DFT results

Q: What does PBE give for the point defect V(W) (q = 0) in WMoSi4 (Cmmm) (48-atom cell)?
A: The average DOS within approximately ±0.4 eV of the Fermi level is 0.095 states/eV per atom.

Q: What does PBEsol give for a (100) slab of Co2NiSi6 (I4/mmm) (3.8 Å film)?
A: The mean nearest-neighbour distance is 2.276 Å, the vertical distance between the film's topmost and bottommost nuclei is 2.057 Å and the shortest nearest-neighbor distance is 2.257 Å.

Q: What does PBE give for hcp Ni?
A: The average DOS within approximately ±0.4 eV of the Fermi level is 1.660 states/eV per atom, the spin polarization ratio near the Fermi energy is -74.87 % and the maximum spin magnetic moment on a single atom is 0.702 μ_B.
When Ni (Fm-3m) is measured, the ordered moment is 0.62 μB (for Ni, neutron scattering).

Task: estimate the HSE06@PBE result for a (100) slab of PbBr2 (P4_2/mnm) (17.6 Å film) (remark: doubtful: the step to a band edge, which was taken from another method's bands, may not hold here).
Answer: electron affinity 3.74 eV

Q: What does PET-OMat-S (machine-learned potential) give for a (001) slab of B20 MnSi (4.5 Å film)?
A: The surface formation energy is 2.02 J m-2.

Q: What does LAK give for a (10-10) slab of wurtzite InSb (8.1 Å film)?
A: The computed VBM–CBM gap is 1.00 eV.
When bulk InSb (zincblende, F-43m) is measured, the band gap is 0.18 eV (298 K).

Task: estimate the r2SCAN+rVV10 result for a sheet of Nb2STe2Se (remark: doubtful: it includes the strain energy of another functional's geometry).
Answer: mixing energy relative to isostructural Nb2SSe3 and Nb2STe3 sheets -6.032 meV atom⁻¹

Q: What does MACE-MPA-0+D3(BJ) (machine-learned potential) give for the point defect V(C) (q = 0) (site 3 of 6) in SnSi5C6 (P3m1) (48-atom cell, from the pure elements)?
A: The ΔEf is -0.68 eV.

Q: What does LDA give for a sheet of orthorhombic TlF (Pbcm) (3 layers)?
A: The ionisation energy is 5.93 eV.

Task: estimate the LDA result for the (100) surface of Pd2Au3Ag (C2/m) (6.9 Å film).
Answer: WF 5.71 eV

Task: estimate the r²SCAN result for a (11-20) slab of ferroelectric LiNbO3 (10.1 Å film).
Answer: computed lowest direct band-gap energy E_dir 3.525 eV
As measured, bulk LiNbO3 (R3c) has a smallest direct gap of 3.9 eV (single crystal, 298 K, direct transition).

Q: What does PBEsol give for the (010) surface of InGa3As3Sb (Cm) (8.3 Å film)?
A: The mean nearest-neighbour distance is 2.492 Å, the vertical distance between the film's topmost and bottommost nuclei is 7.250 Å and the shortest nearest-neighbor distance is 2.426 Å.

Q: What does AM05 give for a (110) slab of TiNbRu2 (P4/mmm) (8.6 Å film) (remark: doubtful: it includes the strain energy of another functional's geometry)?
A: The surface formation energy is 2.64 J m-2.

Q: What does r2SCAN+D3(BJ)-ATM give for Ga2BSbAs2 (P3m1)?
A: The computed VBM–CBM gap is 1.03 eV.

Q: What does PBEsol give for Sc2InN3 (Immm)?
A: The volume is 11.7 Å³/atom.

Task: estimate the PBEsol result for ZnCd3S2Se2 (Pm) (remark: doubtful: it includes the strain energy of another functional's geometry).
Answer: mixing energy relative to Zn2SSe and Cd2SSe in the R3m structure 25.98 meV atom⁻¹